First-principles data

Formula & Space group & Case & Theory & Remark & Volume [Å³ per atom] & experimental value \\
\hline
half-Heusler ScNiSb & F-43m & - & PBEsol & - & 18.3 & - \\
antifluorite potassium telluride & - & - & LDA & - & 41.4 & volume 46.50 Å³/atom (diffraction) \\
rhombohedral germanium telluride & - & at 4 GPa & MACE-MPA-0 (machine-learned potential) & doubtful & 25.3 & GeTe (Fm-3m) at ambient pressure: volume 27.16 Å³/atom (diffraction) \\
sphalerite-type cadmium telluride & - & - & LDA & - & 33.2 & volume 34.01 Å³/atom (diffraction) \\
hcp Ag & P63/mmc & +0.5% biaxial strain in the (0001) plane & PBEsol & - & 16.8 & unstrained Ag (P63/mmc): volume 17.81 Å³/atom (diffraction) \\
trigonal scandium aluminum nitride (ScAlN2) & No. 156 & - & revTPSS & - & 12.5 & - \\
B1 barium sulfide & - & -1% biaxial strain in the (001) plane & r2SCAN+D3(BJ) & - & 32.3 & unstrained BaS (Fm-3m): volume 32.58 Å³/atom (diffraction) \\
B2 MgAg & Pm-3m & +2.4% biaxial strain in the (110) plane & PBEsol & - & 18.3 & unstrained MgAg (Pm-3m): volume 16.85 Å³/atom (diffraction) \\
body-centered cubic niobium & - & - & PBEsol & - & 17.5 & volume 17.98 Å³/atom (diffraction) \\
B1 niobium monocarbide & - & - & PBE & - & 11.3 & volume 11.16 Å³/atom (diffraction) \\
gamma-TiAl & P4/mmm & +1% uniaxial strain along [110] & PBEsol & - & 15.8 & - \\
cubic barium fluoride & - & +1.2% uniaxial strain along [001] & vdW-DF & - & 20.5 & unstrained BaF2 (Fm-3m): volume 19.86 Å³/atom (diffraction) \\